FeTaF6 (Fm-3m), +2% uniaxial strain along [001] / CHGNet 0.3.0 (machine-learned potential) (remark: without LO-TO splitting) / highest phonon wavenumber at q = 0 (without LO–TO splitting): 494 1/cm
RbVCl6 (F-43m) / r²SCAN (remark: without LO-TO splitting) / highest phonon wavenumber at q = 0 (without LO–TO splitting): 346 1/cm
ordered TiPtS1.5Se2.5 (Pm), +2.25% uniaxial strain along [001] / r2SCAN+D3(BJ) (remark: without LO-TO splitting) / highest phonon wavenumber at q = 0 (without LO–TO splitting): 343 1/cm
Au2Cu3 (I4/mmm), at 6 GPa / GGA-PBEsol (remark: without LO-TO splitting) / highest phonon wavenumber at q = 0 (without LO–TO splitting): 229 1/cm
ScNiAs (F-43m), on the lattice of ScPdAs / DFT-LDA (remark: without LO-TO splitting) / highest phonon wavenumber at q = 0 (without LO–TO splitting): 207 1/cm
W2CrSe4Te2 (P3m1), -1.2% uniaxial strain along [0001] / r2SCAN+rVV10 (remark: not the ground state; doubtful; without LO-TO splitting) / highest phonon wavenumber at q = 0 (without LO–TO splitting): 348 1/cm
Sr2Ag3In (Cm), at 2 GPa / PET-MAD-S 1.6 (machine-learned potential) (remark: without LO-TO splitting) / highest phonon wavenumber at q = 0 (without LO–TO splitting): 152 1/cm
ordered PbGeSe0.5S0.5Te (Pm) / GGA-PBEsol (remark: without LO-TO splitting) / highest phonon wavenumber at q = 0 (without LO–TO splitting): 201 1/cm
strontium dioxide (Cmcm) / GAM (remark: without LO-TO splitting) / highest phonon wavenumber at q = 0 (without LO–TO splitting): 831 1/cm [measured: SrO2 (I4/mmm): highest zone-centre phonon = 865 cm⁻¹ (powder, Raman)]
MnFe7 (Fm-3m) / HSE03 (remark: without LO-TO splitting) / highest phonon wavenumber at q = 0 (without LO–TO splitting): 310 1/cm
AuCuAl2Se4 (I-4), +1.12% shear strain between [100] and [001] / HSE (remark: without LO-TO splitting) / highest phonon wavenumber at q = 0 (without LO–TO splitting): 369 1/cm
TiNbMn2 (P4/mmm) / r²SCAN (remark: without LO-TO splitting) / highest phonon wavenumber at q = 0 (without LO–TO splitting): 298 1/cm